Compound	Symmetry	Theory	Result	experiment
cubic SrMn₇O₁₂	-	r2SCAN+U	max. atomic moment 3.46 Bohr magnetons; magnetization 1.54 T; absolute DOS spin polarization at EF 100 %; E(lowest non-FM order) − E(FM) 23 meV per magnetic atom	-
TlCuMnS₂	I4̄m2	r2SCAN meta-GGA	atomic volume 20.6 Å3/atom	-
hexagonal cadmium telluride	-	HSE06 hybrid DFT	computed direct band gap 1.61 eV	CdTe (P63mc): band gap 1.47 eV (film, UV-Vis absorption)
β-boron oxide	-	diffusion Monte Carlo on cohesion (with LDA's fixed nodes, against r2SCAN)	DMC correction to the cohesive energy -0.01 eV atom⁻¹	-
Mo₄N₃	Imm2	r2SCAN meta-GGA	computed energy band gap 0.00 eV	-
CsMo₃Se₃	P6₃/m	r2SCAN meta-GGA	magnetic moment 0.00 μ_B/atom	-
Ta₆Fe₁₆Ge₇	Fm3̄m	r2SCAN+DMFT at 600 K with a fixed double counting	magnetic-ion contribution to the states at the poorer edge of the DMFT gap (0 if there is no gap or a wide band sets it) 0.00 %	-
ε-indium sulfide	-	r2SCAN meta-GGA	formation energy per atom -0.75 eV atom⁻¹	In2S3 (I41/amd): formation enthalpy -0.718 eV/atom (Knudsen mass spectrometry)
perovskite gadolinium orthogallate	-	HSE06 hybrid DFT	computed energy band gap 5.71 eV	-
TiOF2	P4/mmm	r2SCAN meta-GGA	B0 145 GPa	-
inverse spinel zinc orthostannate	Imma	r2SCAN meta-GGA	atomic volume 11.6 Å3/atom	-
monoclinic zirconia	-	r2SCAN meta-GGA	G-modulus 91.5 GPa; E 236 GPa	shear modulus 97 GPa (baddeleyite), Young's modulus 240 GPa (monoclinic, ceramic)